First-principles data

Calculations on Cs2GeP2 (space group Ibam) with PET-MAD-S 1.6 (machine-learned potential) yield a bulk modulus of 20 GPa.
Calculations on InAl2As2Bi (space group P3m1) (on the lattice of InAl2As2Sb) with SevenNet-0 (machine-learned potential) (remark: without LO-TO splitting) yield a highest zone-center phonon of 343 cm⁻¹.
Calculations on ScNiSi (space group P-62m) (on the lattice of ScNiAl) with r2SCAN+rVV10 yield a density of states within about 0.2 eV of the Fermi level of 0.350 states/eV per atom.
With HSE06 hybrid DFT, we obtain for SrAg4 (space group I4/mmm) a computed band gap of 0.00 eV.
Calculations on Li2AgAl (space group F-43m) with BLYP yield a volume of 16.4 Å³ per atom. Experiment gives it a volume of 16.00 Å³/atom (diffraction).
With WC, we obtain for CdNbNi2 (space group P4/mmm) (using the CdNbPt2 cell parameters) a density of states within about 0.2 eV of the Fermi level of 0.804 states/eV per atom.
With HSE06 hybrid DFT, we obtain for K2CdSnS4 (space group I-42m) (at 1.5 GPa) a computed band gap of 3.30 eV. Measurements on K2CdSnS4 (monoclinic) at ambient pressure find a band gap of 2.2 eV.
Calculations on Ti2TaNbC4 (space group P2/m) with PET-OMat-S (machine-learned potential) yield a volume of 10.8 Å³ per atom.
Calculations on InHgBi2Sb2 (space group Pm) with DFT-LDA yield a density of states within about 0.2 eV of the Fermi level of 0.502 states/eV per atom.
Calculations on Y2Ga2AlAs5 (space group R3m) with HSE06 hybrid DFT yield a formation energy of -0.68 eV per atom.
With MACE-MPA-0 (machine-learned potential), we obtain for Ba3Lu4O9 (space group R3) a formation energy of -3.41 eV per atom.
With PBEsol+U, we obtain for HfZrN2O (space group I4mm) a computed smallest direct gap of 1.997 eV.
With r2SCAN meta-GGA, we obtain for zinc metagermanate (ZnGeO3) (space group Amm2) (uniaxially strained by +3% along [010]) a lattice constant a of 3.002 Å, a lattice constant b of 5.747 Å, a lattice constant c of 8.329 Å, a density of 4.298 g/cm³, a mean distance to the nearest neighbour of 1.812 Å and a shortest distance from Zn to its first shell of neighbours of 2.032 Å.
With HSE06 hybrid DFT, we obtain for CsNbCl6 (space group R-3) (at 8 GPa) a computed smallest direct gap of 3.333 eV.
Calculations on NaMoIn2F6 (space group Fm-3m) with r2SCAN meta-GGA yield a volume of 15.9 Å³ per atom.
Calculations on WMo3N4 (space group Cmm2) with GGA-PBEsol yield a lowest optical phonon at the zone centre (negative if imaginary) of 124.5 cm⁻¹, an electron-phonon coupling constant λ of 1.264 and an electrons' mean free path at 300 K of 2.497 nm.
With GGA-PBEsol, we obtain for TiAuAl (space group Cmcm) a volume of 15.9 Å³ per atom.
Calculations on lithium bromide (LiBr) (space group P42/mnm) with BLYP yield a computed band gap of 4.87 eV. As measured, LiBr (rock salt, Fm-3m) has a band gap of 7.6 eV (mostly low-temperature values).
With rVV10, we obtain for CdI2-type zirconium ditelluride (uniaxially strained by +4.5% along [1-100]) (remark: without LO-TO splitting) a highest zone-center phonon of 196 cm⁻¹.
With GGA-PBEsol, we obtain for Mg2Cd2HgSeTe4 (space group Cm) a volume of 32.6 Å³ per atom.
Calculations on Zr4Ti2O3 (space group C2/m) with r2SCAN meta-GGA yield a formation energy of -1.88 eV per atom.
Calculations on SrAgPt2Sn (space group I-4m2) with r2SCAN meta-GGA yield a density of states within about 0.2 eV of the Fermi level of 0.435 states/eV per atom, a Drude plasma energy (mean over directions) of 5.123 eV, a Drude plasma energy (in the basal plane) of 5.181 eV, a Drude plasma energy (along c) of 5.005 eV, a resistivity times mean free path, ρλ (mean over directions) of 14.15 10⁻¹⁶ Ω m² and a resistivity times mean free path, ρλ (in the basal plane) of 13.78 10⁻¹⁶ Ω m².
With HSE06 hybrid DFT, we obtain for TaAgGa2 (space group P4/mmm) a formation energy of -0.07 eV per atom.
With r2SCAN+D3(BJ), we obtain for Li4Ge4AsP3 (space group R3m) (remark: doubtful: it includes the strain energy of another functional's geometry) a formation energy of -0.38 eV per atom.
With DFT-LDA, we obtain for zinc-blende aluminum phosphide (uniaxially strained by +1.2% along [111]) a computed band gap of 1.39 eV. Measurements on unstrained AlP (zincblende, F-43m) find a band gap of 2.45 eV (298 K, indirect).
With GGA-PBEsol, we obtain for Cd4SSeTe2 (space group P-42m) a formation energy of -0.47 eV per atom.
With GGA-PBEsol, we obtain for Ca2Zn2OSe2F2 (space group I4/mmm) (remark: doubtful) a hole mass (harmonic mean over directions) of 6.094 m_e.
Calculations on In2AlN3 (space group P-3m1) (at p = 6 GPa) with GGA-PBEsol yield a volume of 10.8 Å³ per atom.
Calculations on CaCdVO4 (space group Cm) with PET-OMat-S (machine-learned potential) yield a volume of 14.3 Å³ per atom.
Calculations on GaAl3P3As (space group Pmm2) with r2SCAN meta-GGA yield a volume of 21.0 Å³ per atom.
With PET-OMAD-S+D3(BJ) (machine-learned potential), we obtain for Ti2HgCl4 (space group C2/m) (at p = 1.5 GPa) a lowest optical phonon at the zone centre (negative if imaginary) of 20.44 cm⁻¹.
Calculations on MgZn3Hg2O6 (space group Pm) with SevenNet-l3i5+D3(BJ) (machine-learned potential) yield a highest zone-centre vibration of the computed cell of 692.1 cm⁻¹ and an energy of mixing from Zn2HgO3 and Mg2HgO3 in the R-3m structure of 1.110 meV/atom.